Relaxed structures from a DFT study of Gd on As's site in As2Te3 (C2/m)

They can include metastable forms and reference structures, such as a clean host or a free molecule. Learned potentials proposed many of the starting structures, and made any amorphous part.

A periodic cell (As19GdTe30), relaxed in r2SCAN+rVV10 with forces of up to 0.10 eV/Å left:
50
Lattice="-0.8559 0 9.9521 7.3066 -10.0542 0.0239 7.3066 10.0542 0.0239" pbc="T T T"
Te 5.454 -5.973 0.352
Te 5.324 -1.978 0.405
Te 12.808 0.003 0.356
Te 5.324 1.986 0.407
Te 5.455 5.979 0.354
As 10.158 -4.108 1.344
As 10.156 4.112 1.345
As 10.34 0.001 1.485
As 2.774 -1.939 1.564
As 2.775 1.946 1.56
Te 7.543 -3.918 2.699
Te 7.624 0.002 2.722
Te 7.544 3.924 2.704
Te 7.396 -7.981 2.804
Te 7.396 7.988 2.808
Te 3.596 -4.018 3.371
Te 11.098 -2.032 3.416
Te 3.515 0.003 3.4
Te 11.098 2.035 3.415
Te 3.596 4.024 3.37
As 8.398 -5.959 4.209
As 8.605 -1.981 4.235
As 8.607 1.983 4.236
As 8.399 5.965 4.213
Gd 0.926 0.006 5.009
As 12.256 0.004 5.499
As 5.356 -5.974 5.702
As 5.255 -1.998 5.7
As 5.257 2.004 5.701
As 5.361 5.981 5.705
Te 10.207 -4.02 6.586
Te 2.732 -2.055 6.56
Te 2.736 2.064 6.561
Te 10.202 4.024 6.585
Te 9.958 0.002 6.693
Te 6.333 -8.129 6.994
Te 6.332 8.136 6.995
Te 6.324 -3.935 7.213
Te 6.258 0.002 7.178
Te 6.327 3.938 7.216
As 3.629 -4.04 8.618
As 10.918 -2.017 8.59
As 10.917 2.023 8.59
As 3.633 4.047 8.619
As 3.521 0.002 8.714
Te 8.4 -6.008 9.588
Te 8.445 -1.966 9.628
Te 8.444 1.967 9.629
Te 8.398 6.012 9.59
Te 0.99 0.001 9.655

A periodic cell (As19GdTe30, charge -2), relaxed in r2SCAN+rVV10 with forces of up to 0.11 eV/Å left:
50
Lattice="-0.8559 0 9.9521 7.3066 -10.0542 0.0239 7.3066 10.0542 0.0239" pbc="T T T"
Te 5.405 -6.028 0.367
Te 5.346 -2.014 0.405
Te 12.709 0.004 0.384
Te 5.349 2.022 0.406
Te 5.407 6.036 0.364
As 10.08 -4.126 1.326
As 10.076 4.129 1.329
As 2.782 -1.918 1.532
As 10.258 0.002 1.536
As 2.782 1.927 1.53
Te 7.43 -3.979 2.661
Te 7.491 -0.002 2.695
Te 7.426 3.984 2.66
Te 7.363 -8.103 2.815
Te 7.362 8.111 2.815
Te 3.551 0.004 3.349
Te 3.516 -4.009 3.374
Te 10.958 -2.029 3.394
Te 10.955 2.036 3.392
Te 3.523 4.016 3.373
As 8.311 -6.011 4.154
As 8.454 -2.007 4.169
As 8.452 2.012 4.166
As 8.304 6.02 4.154
Gd 1.004 0.005 5.024
As 12.308 0.003 5.549
As 5.54 -5.969 5.806
As 5.45 -2.015 5.807
As 5.451 2.012 5.807
As 5.539 5.974 5.802
Te 10.321 -4.023 6.51
Te 2.888 2.049 6.547
Te 10.321 4.03 6.51
Te 2.889 -2.045 6.55
Te 9.932 0.004 6.653
Te 6.402 -8.282 7.023
Te 6.403 8.292 7.022
Te 6.448 -3.977 7.301
Te 6.38 0.002 7.288
Te 6.449 3.986 7.294
As 3.653 -4.083 8.623
As 10.832 -2 8.601
As 10.833 2.004 8.603
As 3.659 4.084 8.622
As 3.588 0.002 8.692
Te 8.393 -6.047 9.535
Te 8.386 6.049 9.537
Te 8.355 -1.99 9.616
Te 1.033 0.001 9.606
Te 8.353 1.994 9.614

A periodic cell (As19GdTe30, charge -1, atomic moments summing to 0.5 μB), relaxed in r2SCAN+rVV10:
50
Lattice="-0.8559 0 9.9521 7.3066 -10.0542 0.0239 7.3066 10.0542 0.0239" pbc="T T T"
Te 5.42 -6 0.363
Te 5.319 -1.994 0.414
Te 12.756 0.005 0.381
Te 5.321 2.001 0.416
Te 5.423 6.008 0.366
As 10.113 -4.113 1.337
As 10.108 4.121 1.339
As 10.303 0.001 1.523
As 2.763 -1.932 1.559
As 2.764 1.941 1.554
Te 7.468 -3.948 2.66
Te 7.541 0.002 2.681
Te 7.467 3.953 2.664
Te 7.361 -8.036 2.812
Te 7.359 8.046 2.815
Te 3.538 -4.019 3.382
Te 11.006 -2.03 3.408
Te 3.527 0.005 3.37
Te 11.005 2.034 3.406
Te 3.539 4.026 3.38
As 8.331 -5.974 4.179
As 8.503 -1.991 4.184
As 8.505 1.994 4.186
As 8.33 5.983 4.18
Gd 0.966 0.007 5.019
As 12.294 0.006 5.55
As 5.472 -5.96 5.775
As 5.364 -2.01 5.775
As 5.37 2.013 5.775
As 5.482 5.969 5.778
Te 10.29 -4.022 6.544
Te 10.281 4.028 6.545
Te 2.817 -2.05 6.558
Te 2.824 2.058 6.557
Te 9.953 0.001 6.684
Te 6.375 -8.21 7.021
Te 6.377 8.224 7.022
Te 6.398 -3.946 7.292
Te 6.321 0 7.256
Te 6.403 3.95 7.293
As 3.636 -4.056 8.627
As 10.876 -2.014 8.602
As 10.871 2.023 8.601
As 3.642 4.062 8.627
As 3.535 0.002 8.701
Te 8.392 -6.026 9.557
Te 8.401 -1.979 9.619
Te 0.996 0.002 9.629
Te 8.397 1.984 9.621
Te 8.386 6.031 9.561

A periodic cell (As19GdTe30), relaxed in r2SCAN+rVV10:
50
Lattice="-0.8559 0 9.9521 7.3066 -10.0542 0.0239 7.3066 10.0542 0.0239" pbc="T T T"
Te 5.373 -6.107 0.377
Te 5.534 -2.135 0.448
Te 5.536 2.136 0.447
Te 5.378 6.109 0.379
Te 12.675 0 0.5
As 10.127 -3.966 1.429
As 10.147 -0.001 1.427
As 10.122 3.962 1.424
As 2.946 -2.017 1.457
As 2.945 2.019 1.452
Te 7.338 0 2.57
Te 7.42 -4.077 2.68
Te 7.419 4.077 2.682
Te 7.564 -8.012 2.901
Te 7.564 8.01 2.902
Te 3.724 -4.101 3.417
Te 10.817 -1.993 3.442
Te 3.766 -0.001 3.402
Te 10.819 1.989 3.436
Te 3.724 4.098 3.412
As 8.299 -1.992 4.111
As 8.302 1.99 4.109
As 1.3 -0.001 4.327
As 8.577 -6.007 4.352
As 8.575 6.005 4.355
As 5.063 -2.112 5.59
As 5.072 2.107 5.601
As 5.317 -6.063 5.775
As 12.739 -0.001 5.828
As 5.321 6.063 5.78
Te 2.578 -2.118 6.531
Te 2.581 2.117 6.527
Te 10.228 -0.001 6.552
Te 10.161 -3.952 6.658
Te 10.159 3.952 6.661
Te 6.31 -0.004 6.837
Te 6.257 -3.994 7.161
Te 6.261 3.993 7.169
Te 6.36 -8.045 7.312
Te 6.364 8.044 7.315
Gd 3.692 0.001 8.439
As 3.615 -4.169 8.625
As 10.911 -1.944 8.587
As 10.913 1.943 8.586
As 3.62 4.173 8.627
Te 8.384 -1.981 9.578
Te 8.384 1.973 9.578
Te 8.4 -6.019 9.66
Te 8.396 6.015 9.658
Te 0.982 -0.003 9.823

A periodic cell (As19GdTe30, charge -2), relaxed in r2SCAN+rVV10 with forces of up to 0.12 eV/Å left:
50
Lattice="-0.8559 0 9.9521 7.3066 -10.0542 0.0239 7.3066 10.0542 0.0239" pbc="T T T"
Te 5.489 2.025 0.341
Te 5.359 -6.127 0.432
Te 5.299 6.086 0.393
Te 5.514 -2.187 0.468
Te 12.631 -0.045 0.552
As 2.908 -2.063 1.315
As 10.038 -4.005 1.434
As 10.074 0.003 1.457
As 3.008 1.917 1.454
As 10.127 4.031 1.495
Te 7.345 4.09 2.535
Te 7.281 -0.011 2.59
Te 7.34 -4.122 2.743
Te 7.543 -8.046 2.845
Te 7.506 8.027 2.821
Te 3.677 4.116 3.32
Te 3.628 -4.138 3.358
Te 3.729 -0.064 3.374
Te 10.711 -1.988 3.465
Te 10.744 2.001 3.456
As 8.214 2.065 4.045
As 8.199 -1.994 4.166
As 8.542 -6.054 4.312
As 1.267 -0.043 4.276
As 8.471 6.009 4.251
As 5.187 2.269 5.508
As 5.316 6.206 5.793
As 5.518 -6.17 5.885
As 12.833 -0.031 5.916
As 5.241 -2.09 6.043
Te 2.603 -2.27 6.427
Te 10.3 0.017 6.524
Te 2.712 2.062 6.485
Te 10.128 -3.948 6.644
Te 10.298 3.898 6.626
Te 6.622 0.561 6.888
Te 6.308 4.091 7.064
Te 6.465 -8.122 7.423
Te 6.296 -4.098 7.378
Te 6.367 8.014 7.428
Gd 3.959 -0.216 8.204
As 3.636 -4.25 8.621
As 10.838 -1.959 8.629
As 10.869 1.915 8.638
As 3.574 4.139 8.589
Te 8.356 1.964 9.547
Te 8.38 -6.06 9.627
Te 8.313 -1.965 9.587
Te 1.199 -0.04 9.631
Te 8.364 5.943 9.605

A periodic cell (As39GdTe60), relaxed in r2SCAN+rVV10:
100
Lattice="-14.6132 0 -0.0479 -6.4507 10.0542 -9.9761 -6.4507 -10.0542 -9.9761" pbc="T T T"
Te -14.805 0 -19.579
As -17.36 0 -18.508
Te -12.76 -2.119 -17.067
Te -12.755 2.124 -17.07
Te -19.952 -0.001 -17.048
Te -16.414 -2.036 -16.565
Te -16.416 2.031 -16.57
Te -23.96 -0.003 -16.519
As -11.672 -4.066 -15.585
As -11.669 4.067 -15.583
As -18.87 -2.003 -15.535
As -18.871 2.014 -15.537
Gd -12.065 0.001 -14.901
As -15.311 -0.01 -14.559
As -15.081 -4.064 -14.399
As -22.434 -1.999 -14.432
As -22.432 1.993 -14.428
As -15.098 4.057 -14.418
Te -17.513 -4.037 -13.35
Te -17.653 -0.003 -13.359
Te -17.528 4.034 -13.361
Te -10.241 -6.049 -13.284
Te -10.263 -2.04 -13.333
Te -10.265 2.04 -13.336
Te -10.242 6.051 -13.286
Te -13.996 -1.959 -12.975
Te -13.999 1.961 -12.984
Te -21.348 -3.989 -12.887
Te -21.359 -0.002 -12.909
Te -21.349 3.985 -12.886
Te -14.015 -6.049 -12.831
Te -14.026 6.044 -12.85
As -9.323 -8.06 -11.35
As -16.659 -6.073 -11.363
As -16.672 -2.032 -11.37
As -9.345 0 -11.351
As -16.667 2.017 -11.367
As -16.669 6.065 -11.375
As -9.329 8.055 -11.356
As -9.309 -4.099 -11.324
As -9.305 4.094 -11.323
Te -11.868 -8.054 -10.267
Te -19.189 -6.017 -10.32
Te -11.881 -4.022 -10.292
Te -19.153 -2.002 -10.317
Te -11.886 0.002 -10.298
Te -19.152 1.989 -10.319
Te -11.881 4.025 -10.295
Te -19.194 6.012 -10.331
Te -11.872 8.05 -10.272
Te -15.681 -4.026 -9.657
Te -15.662 0.004 -9.652
Te -15.687 4.03 -9.665
Te -15.712 -8.045 -9.592
Te -8.361 -5.997 -9.624
Te -8.379 -1.981 -9.643
Te -8.378 1.99 -9.642
Te -8.366 6.001 -9.627
Te -15.718 8.041 -9.601
As -10.937 -5.99 -8.567
As -18.223 -4.066 -8.592
As -18.23 4.067 -8.601
As -10.945 5.994 -8.571
As -18.269 -8.108 -8.452
As -10.915 -1.989 -8.544
As -18.165 -0.001 -8.537
As -10.916 2.006 -8.541
As -18.266 8.11 -8.45
Te -13.498 -6.018 -7.083
Te -6.21 -3.948 -7.112
Te -13.516 -2.004 -7.089
Te -6.193 0.001 -7.088
Te -13.518 2.021 -7.095
Te -6.215 3.951 -7.114
Te -13.503 6.027 -7.085
Te -17.348 -6.022 -6.634
Te -9.982 -3.994 -6.614
Te -17.278 -2.006 -6.608
Te -10.008 0.008 -6.618
Te -17.281 2.01 -6.613
Te -9.988 4 -6.614
Te -17.351 6.019 -6.634
As -12.411 -4.003 -5.555
As -5.122 -1.994 -5.569
As -12.444 0.008 -5.58
As -5.127 1.999 -5.574
As -12.421 4.015 -5.564
As -15.968 -4.016 -4.389
As -15.974 -0.004 -4.406
As -15.967 4.01 -4.389
As -8.664 -1.993 -4.335
As -8.657 1.993 -4.326
Te -11.124 -1.998 -3.344
Te -3.786 0.002 -3.29
Te -11.117 2.007 -3.335
Te -14.879 -2.019 -2.881
Te -14.878 2.013 -2.881
Te -7.585 -0.003 -2.81
As -10.222 0.002 -1.316
Te -12.763 0 -0.28

A periodic cell (As19GdTe30, charge -1, atomic moments summing to 0.5 μB), relaxed in r2SCAN+rVV10 with forces of up to 0.11 eV/Å left:
50
Lattice="-0.8559 0 9.9521 7.3066 -10.0542 0.0239 7.3066 10.0542 0.0239" pbc="T T T"
Te 5.418 -6.018 0.344
Te 5.421 6.022 0.343
Te 5.347 -2.005 0.41
Te 12.739 0.003 0.367
Te 5.352 2.012 0.409
As 10.114 -4.116 1.32
As 10.112 4.12 1.325
As 10.266 0.002 1.507
As 2.783 -1.932 1.565
As 2.785 1.94 1.558
Te 7.5 -3.964 2.677
Te 7.55 0.002 2.684
Te 7.504 3.967 2.686
Te 7.41 -8.041 2.837
Te 7.41 8.045 2.84
Te 3.575 -4.024 3.366
Te 11.001 -2.023 3.382
Te 3.554 0.006 3.38
Te 11.003 2.027 3.384
Te 3.578 4.028 3.362
As 8.389 -5.976 4.192
As 8.511 -1.999 4.181
As 8.516 1.999 4.186
As 8.388 5.983 4.199
Gd 1.004 0.006 5.037
As 12.304 0.005 5.547
As 5.452 -5.973 5.762
As 5.353 -2.021 5.771
As 5.356 2.024 5.771
As 5.455 5.982 5.765
Te 10.274 -4.015 6.521
Te 2.812 -2.054 6.545
Te 2.817 2.061 6.546
Te 10.272 4.02 6.524
Te 9.939 0.002 6.656
Te 6.354 -8.217 7.02
Te 6.355 8.23 7.025
Te 6.326 0.001 7.234
Te 6.387 -3.966 7.272
Te 6.39 3.972 7.272
As 3.635 -4.062 8.625
As 10.845 -1.998 8.593
As 10.841 2.003 8.592
As 3.64 4.066 8.621
As 3.553 0.001 8.72
Te 8.389 -6.033 9.557
Te 8.367 -1.984 9.603
Te 1.004 0 9.641
Te 8.363 1.99 9.605
Te 8.385 6.037 9.563

A periodic cell (As39GdTe60, charge -1, atomic moments summing to 0.5 μB), relaxed in r2SCAN+rVV10:
100
Lattice="-14.6132 0 -0.0479 -6.4507 10.0542 -9.9761 -6.4507 -10.0542 -9.9761" pbc="T T T"
Te -14.767 0 -19.619
As -17.32 0.011 -18.53
Te -12.721 -2.092 -17.084
Te -19.916 0 -17.092
Te -12.71 2.113 -17.097
Te -16.4 -2.039 -16.613
Te -23.93 0.007 -16.561
Te -16.405 2.035 -16.623
As -11.639 -4.047 -15.625
As -18.834 -1.992 -15.574
As -18.837 2.015 -15.583
As -11.642 4.072 -15.616
Gd -12.015 0.006 -14.902
As -22.379 -2.016 -14.452
As -15.227 -0.035 -14.504
As -22.375 1.983 -14.451
As -15.073 4.096 -14.454
As -15.064 -4.115 -14.429
Te -17.471 -4.04 -13.368
Te -17.605 0 -13.373
Te -17.484 4.032 -13.395
Te -10.203 -6.045 -13.307
Te -10.201 -2.037 -13.347
Te -10.195 2.026 -13.345
Te -10.199 6.046 -13.308
Te -13.938 -1.917 -12.993
Te -13.937 1.922 -13.016
Te -13.991 -6.063 -12.881
Te -21.308 -3.997 -12.92
Te -21.309 -0.004 -12.938
Te -21.304 3.985 -12.909
Te -14.01 6.054 -12.897
As -9.296 -8.064 -11.376
As -16.62 -6.099 -11.391
As -16.641 -2.051 -11.408
As -9.316 -0.008 -11.371
As -16.626 2.015 -11.407
As -16.65 6.067 -11.412
As -9.301 8.042 -11.384
As -9.288 -4.094 -11.346
As -9.279 4.076 -11.342
Te -19.155 -6.034 -10.354
Te -19.117 -1.996 -10.35
Te -19.172 6.024 -10.353
Te -11.838 -8.05 -10.292
Te -11.851 -4.018 -10.325
Te -11.858 -0.001 -10.344
Te -19.106 1.996 -10.349
Te -11.85 4.019 -10.325
Te -11.842 8.047 -10.295
Te -8.323 -5.998 -9.658
Te -15.659 -4.021 -9.688
Te -8.343 -1.988 -9.658
Te -15.625 0.01 -9.66
Te -8.346 1.995 -9.662
Te -15.66 4.033 -9.706
Te -8.333 6.002 -9.66
Te -15.68 -8.058 -9.624
Te -15.693 8.044 -9.632
As -10.899 -6.001 -8.58
As -18.203 -4.065 -8.635
As -10.886 -1.983 -8.57
As -18.116 0.008 -8.561
As -10.886 2.02 -8.571
As -18.196 4.077 -8.639
As -10.906 6.023 -8.587
As -18.247 -8.099 -8.473
As -18.236 8.119 -8.475
Te -13.468 -6.017 -7.117
Te -6.188 -3.943 -7.13
Te -13.492 -1.994 -7.138
Te -6.165 0.008 -7.107
Te -13.489 2.025 -7.147
Te -6.18 3.966 -7.146
Te -13.467 6.034 -7.118
Te -17.332 -6.015 -6.656
Te -17.264 -2.01 -6.651
Te -17.322 6.026 -6.657
Te -9.964 -3.988 -6.643
Te -9.995 0.005 -6.649
Te -17.261 2.017 -6.645
Te -9.963 3.995 -6.646
As -12.39 -4.003 -5.601
As -5.101 -1.982 -5.601
As -12.438 0.018 -5.64
As -5.097 2.013 -5.607
As -12.39 4.029 -5.609
As -15.933 -4.03 -4.402
As -8.648 -1.98 -4.371
As -15.95 -0.013 -4.438
As -8.643 1.966 -4.362
As -15.938 4.001 -4.406
Te -11.099 -1.997 -3.369
Te -11.087 2.003 -3.357
Te -3.755 0.001 -3.317
Te -14.85 -2.014 -2.913
Te -14.85 1.998 -2.916
Te -7.562 -0.009 -2.84
As -10.197 -0.008 -1.347
Te -12.741 0.001 -0.295

A periodic cell (As19GdTe30), relaxed in HSE06:
50
Lattice="-0.8559 0 9.9521 7.3066 -10.0542 0.0239 7.3066 10.0542 0.0239" pbc="T T T"
Te 5.437 -5.973 0.335
Te 12.794 0.002 0.342
Te 5.438 5.98 0.337
Te 5.299 -1.982 0.401
Te 5.301 1.988 0.4
As 10.179 -4.121 1.338
As 10.178 4.125 1.341
As 10.361 0.001 1.483
As 2.781 -1.925 1.578
As 2.783 1.933 1.573
Te 7.586 -3.915 2.7
Te 7.658 0.003 2.725
Te 7.588 3.921 2.703
Te 7.416 -7.95 2.816
Te 7.416 7.956 2.82
Te 3.596 -4.001 3.372
Te 11.1 -2.023 3.411
Te 3.533 0.004 3.379
Te 11.099 2.025 3.412
Te 3.596 4.006 3.37
As 8.423 -5.95 4.205
As 8.626 -1.981 4.221
As 8.627 1.983 4.223
As 8.423 5.955 4.21
Gd 0.956 0.006 4.989
As 12.243 0.004 5.49
As 5.339 -5.973 5.694
As 5.218 -1.988 5.724
As 5.22 1.994 5.725
As 5.345 5.981 5.698
Te 10.211 -4.01 6.587
Te 2.722 -2.061 6.565
Te 2.725 2.07 6.566
Te 10.206 4.014 6.587
Te 9.963 0.002 6.694
Te 6.305 -8.134 6.959
Te 6.305 8.143 6.961
Te 6.283 -3.931 7.196
Te 6.215 0.001 7.187
Te 6.287 3.935 7.2
As 3.611 -4.048 8.626
As 10.913 -2.019 8.592
As 10.912 2.024 8.592
As 3.616 4.054 8.626
As 3.506 0.001 8.737
Te 8.409 -5.994 9.607
Te 8.405 5.996 9.61
Te 8.475 -1.974 9.653
Te 0.999 0.001 9.678
Te 8.475 1.977 9.655

A periodic cell (As19GdTe30, charge -1, net moment 1 μB), relaxed in HSE06:
50
Lattice="-0.8559 0 9.9521 7.3066 -10.0542 0.0239 7.3066 10.0542 0.0239" pbc="T T T"
Te 5.397 -5.997 0.353
Te 5.295 -1.993 0.415
Te 12.737 0.004 0.373
Te 5.298 2.001 0.414
Te 5.4 6.006 0.354
As 10.128 -4.124 1.331
As 10.124 4.13 1.334
As 10.315 0.001 1.52
As 2.772 -1.919 1.571
As 2.774 1.929 1.565
Te 7.511 -3.945 2.66
Te 7.571 0.002 2.682
Te 7.51 3.95 2.664
Te 7.387 -8.015 2.821
Te 7.386 8.023 2.823
Te 3.534 -4.002 3.374
Te 11.001 -2.021 3.393
Te 3.542 0.005 3.355
Te 11.001 2.025 3.393
Te 3.536 4.009 3.372
As 8.357 -5.968 4.167
As 8.525 -1.992 4.167
As 8.526 1.995 4.169
As 8.355 5.977 4.17
Gd 0.988 0.006 5.007
As 12.285 0.006 5.562
As 5.464 -5.956 5.783
As 5.334 -2.005 5.8
As 5.339 2.009 5.801
As 5.472 5.964 5.786
Te 10.3 -4.012 6.543
Te 10.292 4.018 6.545
Te 2.815 -2.055 6.56
Te 2.819 2.064 6.56
Te 9.952 0.003 6.684
Te 6.348 -8.224 6.994
Te 6.35 8.237 6.995
Te 6.354 -3.942 7.286
Te 6.285 0 7.251
Te 6.361 3.947 7.286
As 3.617 -4.061 8.636
As 10.867 -2.012 8.601
As 10.864 2.021 8.601
As 3.624 4.068 8.635
As 3.526 0.002 8.725
Te 8.402 -6.011 9.574
Te 8.424 -1.986 9.63
Te 8.421 1.989 9.633
Te 8.396 6.015 9.578
Te 1.009 0.002 9.65

A periodic cell (As19GdTe30), relaxed in DD-RSH-CAM:
50
Lattice="-0.8559 0 9.9521 7.3066 -10.0542 0.0239 7.3066 10.0542 0.0239" pbc="T T T"
Te 5.466 -5.97 0.314
Te 12.824 0.002 0.318
Te 5.467 5.979 0.318
Te 5.321 -1.984 0.414
Te 5.321 1.99 0.412
As 10.176 -4.123 1.337
As 10.175 4.124 1.341
As 10.359 0.001 1.467
As 2.779 -1.929 1.564
As 2.78 1.939 1.557
Te 7.421 -7.963 2.805
Te 7.625 -3.906 2.761
Te 7.706 0 2.801
Te 7.629 3.912 2.767
Te 7.421 7.965 2.809
Te 3.646 -3.989 3.384
Te 11.182 -2.034 3.425
Te 3.506 0.005 3.413
Te 11.183 2.034 3.429
Te 3.646 3.996 3.382
As 8.459 -5.976 4.236
As 8.46 5.979 4.244
As 8.705 -1.981 4.305
As 8.706 1.979 4.307
Gd 0.897 0.007 4.991
As 12.145 0.007 5.371
As 5.28 -5.986 5.646
As 5.159 -1.99 5.685
As 5.166 1.995 5.686
As 5.292 5.998 5.653
Te 10.156 -4.028 6.598
Te 2.663 -2.045 6.595
Te 2.671 2.055 6.597
Te 10.146 4.03 6.6
Te 9.894 0.002 6.674
Te 6.264 -8.125 6.932
Te 6.268 8.136 6.937
Te 6.248 -3.934 7.154
Te 6.18 0.002 7.168
Te 6.253 3.937 7.158
As 3.636 -4.033 8.603
As 10.944 -2.023 8.58
As 10.941 2.03 8.583
As 3.642 4.043 8.605
As 3.525 0 8.738
Te 8.41 -6 9.607
Te 8.408 6.001 9.617
Te 8.482 -1.97 9.664
Te 0.987 0.002 9.679
Te 8.48 1.973 9.664

A periodic cell (As19GdTe30, charge -1, net moment 1 μB), relaxed in DD-RSH-CAM:
50
Lattice="-0.8559 0 9.9521 7.3066 -10.0542 0.0239 7.3066 10.0542 0.0239" pbc="T T T"
Te 5.414 -6.004 0.36
Te 5.314 -1.994 0.422
Te 12.747 0.004 0.373
Te 5.316 2.003 0.421
Te 5.417 6.013 0.361
As 10.122 -4.122 1.339
As 10.117 4.127 1.341
As 10.299 0.001 1.517
As 2.765 -1.927 1.561
As 2.766 1.936 1.556
Te 7.504 -3.942 2.661
Te 7.568 0.002 2.678
Te 7.503 3.947 2.665
Te 7.375 -8.035 2.806
Te 7.375 8.043 2.808
Te 3.536 -4.002 3.386
Te 11.013 -2.028 3.399
Te 3.535 0.005 3.371
Te 11.013 2.031 3.4
Te 3.539 4.008 3.384
As 8.342 -5.979 4.172
As 8.524 -1.989 4.184
As 8.526 1.993 4.186
As 8.34 5.987 4.174
Gd 0.971 0.006 5.013
As 12.265 0.006 5.538
As 5.468 -5.962 5.777
As 5.349 -2.012 5.787
As 5.354 2.016 5.789
As 5.477 5.97 5.78
Te 10.287 -4.017 6.535
Te 10.279 4.023 6.537
Te 2.818 -2.057 6.563
Te 2.822 2.067 6.562
Te 9.928 0.003 6.678
Te 6.342 -8.224 7.009
Te 6.345 8.237 7.01
Te 6.369 -3.948 7.296
Te 6.298 0 7.254
Te 6.376 3.953 7.297
As 3.635 -4.058 8.627
As 10.875 -2.014 8.598
As 10.871 2.023 8.598
As 3.642 4.066 8.626
As 3.541 0.002 8.711
Te 8.4 -6.022 9.569
Te 8.409 -1.985 9.627
Te 1.003 0.002 9.636
Te 8.406 1.988 9.629
Te 8.393 6.026 9.573

A periodic cell (As19GdTe30), relaxed in HSE06:
50
Lattice="-0.8559 0 9.9521 7.3066 -10.0542 0.0239 7.3066 10.0542 0.0239" pbc="T T T"
Te 5.451 -5.962 0.315
Te 12.81 0.002 0.317
Te 5.452 5.97 0.318
Te 5.304 -1.975 0.399
Te 5.304 1.981 0.398
As 10.186 -4.129 1.334
As 10.184 4.133 1.337
As 10.368 -0.001 1.455
As 2.785 -1.918 1.577
As 2.787 1.928 1.57
Te 7.427 -7.935 2.818
Te 7.634 -3.901 2.753
Te 7.704 0.001 2.803
Te 7.637 3.906 2.759
Te 7.428 7.939 2.823
Te 3.633 -3.992 3.372
Te 11.167 -2.027 3.434
Te 3.511 0.005 3.395
Te 11.167 2.027 3.436
Te 3.632 3.999 3.369
As 8.466 -5.96 4.229
As 8.469 5.965 4.236
As 8.698 -1.98 4.284
As 8.698 1.98 4.287
Gd 0.906 0.006 4.99
As 12.177 0.009 5.387
As 5.283 -5.983 5.659
As 5.149 -1.983 5.694
As 5.155 1.989 5.697
As 5.295 5.993 5.666
Te 10.172 -4.021 6.607
Te 2.663 -2.054 6.579
Te 2.669 2.063 6.58
Te 10.162 4.024 6.609
Te 9.944 0.002 6.677
Te 6.273 -8.108 6.934
Te 6.276 8.117 6.94
Te 6.237 -3.92 7.148
Te 6.171 0.001 7.152
Te 6.243 3.925 7.152
As 3.616 -4.037 8.617
As 10.942 -2.027 8.581
As 10.939 2.034 8.584
As 3.621 4.045 8.617
As 3.507 0.001 8.737
Te 8.407 -5.985 9.614
Te 8.403 5.987 9.62
Te 8.498 -1.968 9.669
Te 0.996 0.001 9.69
Te 8.496 1.97 9.673

A periodic cell (As19GdTe30), relaxed in DD-RSH-CAM:
50
Lattice="-0.8559 0 9.9521 7.3066 -10.0542 0.0239 7.3066 10.0542 0.0239" pbc="T T T"
Te 5.456 -5.976 0.339
Te 12.81 0.002 0.342
Te 5.456 5.983 0.342
Te 5.317 -1.98 0.41
Te 5.318 1.987 0.41
As 10.168 -4.113 1.34
As 10.167 4.116 1.342
As 10.351 0.001 1.48
As 2.771 -1.938 1.566
As 2.772 1.946 1.56
Te 7.588 -3.917 2.717
Te 7.665 0.002 2.736
Te 7.59 3.922 2.721
Te 7.41 -7.969 2.798
Te 7.41 7.976 2.803
Te 3.617 -4.004 3.378
Te 11.13 -2.031 3.416
Te 3.513 0.004 3.4
Te 11.129 2.032 3.417
Te 3.617 4.01 3.376
As 8.429 -5.966 4.22
As 8.646 -1.978 4.249
As 8.43 5.97 4.225
As 8.647 1.98 4.251
Gd 0.917 0.007 4.995
As 12.212 0.005 5.455
As 5.327 -5.977 5.685
As 5.212 -1.997 5.707
As 5.214 2.002 5.709
As 5.334 5.986 5.689
Te 10.186 -4.016 6.587
Te 2.704 -2.064 6.572
Te 2.708 2.072 6.573
Te 10.18 4.02 6.588
Te 9.933 0.002 6.692
Te 6.298 -8.132 6.972
Te 6.299 8.141 6.975
Te 6.285 -3.936 7.196
Te 6.214 0.001 7.18
Te 6.29 3.94 7.2
As 3.631 -4.041 8.612
As 10.931 -2.017 8.585
As 10.929 2.024 8.586
As 3.635 4.047 8.612
As 3.517 0.002 8.727
Te 8.406 -6.003 9.596
Te 8.47 -1.969 9.644
Te 8.47 1.972 9.646
Te 8.403 6.005 9.6
Te 0.989 0.001 9.672

A periodic cell (As19GdTe30), relaxed in r2SCAN+rVV10:
50
Lattice="-0.8559 0 9.9521 7.3066 -10.0542 0.0239 7.3066 10.0542 0.0239" pbc="T T T"
Te 5.477 -5.978 0.336
Te 12.827 0.003 0.327
Te 5.477 5.979 0.335
Te 5.347 -1.963 0.417
Te 5.35 1.972 0.419
As 10.171 -4.129 1.323
As 10.169 4.135 1.327
As 10.347 -0.002 1.453
As 2.784 -1.932 1.558
As 2.787 1.94 1.552
Te 7.415 -7.959 2.808
Te 7.614 -3.911 2.767
Te 7.676 0.001 2.809
Te 7.614 3.914 2.774
Te 7.418 7.971 2.82
Te 3.646 -3.994 3.38
Te 11.172 -2.038 3.424
Te 3.497 0.004 3.417
Te 11.172 2.038 3.426
Te 3.644 4.001 3.376
As 8.456 -5.974 4.246
As 8.458 5.978 4.249
As 8.686 -1.978 4.313
As 8.688 1.977 4.316
Gd 0.885 0.008 5
As 12.173 0.007 5.371
As 5.287 -5.988 5.653
As 5.174 -1.985 5.668
As 5.176 1.992 5.676
As 5.3 5.998 5.658
Te 10.158 -4.023 6.605
Te 2.667 -2.048 6.578
Te 2.668 2.052 6.576
Te 10.147 4.032 6.605
Te 9.919 0.001 6.666
Te 6.286 -8.108 6.969
Te 6.29 8.113 6.976
Te 6.258 -3.922 7.149
Te 6.204 0 7.146
Te 6.269 3.928 7.154
As 3.634 -4.033 8.618
As 10.944 -2.024 8.586
As 10.942 2.032 8.585
As 3.639 4.037 8.612
As 3.527 0.004 8.72
Te 8.382 -6.004 9.589
Te 8.462 -1.972 9.645
Te 8.377 6.005 9.595
Te 0.981 0.002 9.669
Te 8.464 1.975 9.651
